Experimentally, P (Cmce) has a volume of 19.03 Å³/atom (293 K, diffraction). rev-vdW-DF2 gives P (P42/mnm) a volume of 18 Å³/atom.

PET-MAD-S 1.6+D3(BJ) (machine-learned potential) predicts that ordered CdS0.5Se0.25Te0.25 (I-42m, No. 121) has a transverse speed of sound in a polycrystal of 1.647 km/s and an elastic Debye temperature of 182.2 K.

PBEsol predicts that Cu2LuMg (Cmcm, No. 63) has a formation energy of -0.1 eV/atom.

PBEsol predicts that In6GaP2Sb5 (R3m) has a volume of 31 Å³/atom.

TASK gives C18H16S2 (P21/c) (at 3 GPa) a mean electron effective mass of 2.47 m_e.

r²SCAN gives NbNi (P4/mmm) a density of 8.974 g/cm³, a mean distance to the nearest neighbour of 2.702 Å, a lattice constant a of 2.717 Å, a lattice constant c of 3.801 Å and a mean distance from the Ni site to its 12 nearest neighbours of 2.707 Å.

LDA gives AgPt6Sc (P4/mmm, No. 123) (+1.6% (001) biaxial strain) a volume of 15 Å³/atom.

r²SCAN gives Re2Ba6N6O (R-3, No. 148) a density of states within about 0.4 eV of the Fermi level of 0.480 states/eV per atom, a spin polarisation near the Fermi level of -10.59 % and a largest spin moment on one atom of 0.030 μB.

PET-OMat-S (machine-learned potential) predicts that VAgS2 (R3m, No. 160) has a lowest optical phonon at the zone centre (negative if imaginary) of -44.17 cm⁻¹.

MACE-MPA-0 (machine-learned potential) gives W3Sn (Pm-3n) a longitudinal speed of sound in a polycrystal of 5.328 km/s, a transverse speed of sound in a polycrystal of 2.519 km/s and an elastic Debye temperature of 330.8 K.

r²SCAN gives Cu4As6N12O (I-43m, No. 217) (at p = 12 GPa) a lattice constant a of 8.176 Å, a density of 5.395 g/cm³, a mean distance to the nearest neighbour of 1.800 Å, a shortest distance from N to its first shell of neighbours of 1.763 Å, a longest distance from N to its first shell of neighbours of 1.964 Å and a change in volume of -7.441 %.

PBEsol predicts that FeMn3Pd3 (Cm) (remark: not the ground state) has a density of states within about 0.2 eV of the Fermi level of 0.773 states/eV per atom, a spin polarisation near the Fermi level of -43.10 % and a largest spin moment on one atom of 3.812 μB.

LDA (VWN) predicts that Ru2NpSi2 (I4/mmm, No. 139) has a net magnetic moment of 0.7 μB/atom.

r²SCAN gives In2B2PAs3 (Cm, No. 8) (-0.75% (010) biaxial strain) (remark: doubtful: the gap is so narrow that the bands may be crossed or inverted) a calculated band gap of 0.1 eV.

HSE06+D3(BJ) predicts that Pt3TaSe8 (C2/m, No. 12) (at p = 6 GPa) has a density of states within about 0.4 eV of the Fermi level of 0.247 states/eV per atom.

revTPSS gives TlH3Cu2S2O10 (C2/m, No. 12) (remark: doubtful: it includes the strain energy of another functional's geometry) a formation energy of -0.9 eV/atom.

HSEsol+SOC gives Ti3GaC (Pm-3m) (+1.5% biaxial strain in the (001) plane) a volume of 14 Å³/atom.

PBEsol gives RhAgSe2 (R-3m, No. 166) a density of states within about 0.2 eV of the Fermi level of 0.377 states/eV per atom and a mean Fermi velocity of 3.107 10⁵ m/s.

r²SCAN+D4 gives BSe (P-3m1) a volume of 17 Å³/atom.

r²SCAN predicts that zircon-type ScVO4 (I41/amd) (+3% biaxial strain in the (001) plane) has an energy relative to the unstrained cell of 16.25 meV/atom and a mean in-plane stress, positive in tension of 7.141 GPa.

HSE12s predicts that IrAuCd2In2 (P4/mmm) has a volume of 23 Å³/atom.

PET-OMat-S (machine-learned potential) predicts that In6N2P3As (Cm, No. 8) has a lowest optical phonon at the zone centre (negative if imaginary) of 49.14 cm⁻¹.

PET-OMAD-S (machine-learned potential) gives YCa3 (P4/mmm, No. 123) an energy relative to the P4/nmm structure of 44.25 meV/atom.

PBEsol+DMFT gives Ir2CrGe (Fm-3m, No. 225) a largest lasting moment of a d shell in the paramagnet of 3.514 μB and a largest instantaneous moment of a d shell of 3.724 μB.

r²SCAN gives NiMg3 (Pm-3m) a volume of 17 Å³/atom.

PBEsol gives CoRhTiGe (R3m, No. 160) (-1.6% (0001) biaxial strain) a net magnetic moment of 0.0 μB/atom.

PBEsol predicts that PbSiAs2 (P3m1, No. 156) has a volume of 27 Å³/atom.

r²SCAN+D3(BJ) predicts that Ta2Pd3S8 (P-3m1, No. 164) has a volume of 24 Å³/atom.

r²SCAN gives CuCo3Au3In3 (P3m1) a net magnetic moment of 0.4 μB/atom.

EAM (force field) predicts that Ti5Pb (Cmmm) (+0.5% biaxial strain in the (001) plane) (remark: doubtful: it relaxed to a cell whose proportions differ from the given one's by over 8%) has an energy relative to the unstrained cell of 0.226 meV/atom and a mean in-plane stress, positive in tension of 0.344 GPa.

r²SCAN predicts that MgTe (P4_2/mnm, No. 136) (-0.5% strain applied along the [100] axis) has an onset of strong absorption (10 per μm) of 3.885 eV, a reflectance at 589 nm of 16.85 %, a refractive index at 589 nm of 2.392, an extinction coefficient at 589 nm of 0.000, a refractive index at 193 nm of 1.782 and an extinction coefficient at 193 nm of 2.232.

PET-OMAD-S (machine-learned potential) gives GeSb2S4 (I-4m2) (remark: without LO-TO splitting) a highest zone-center phonon frequency of 227 cm-1.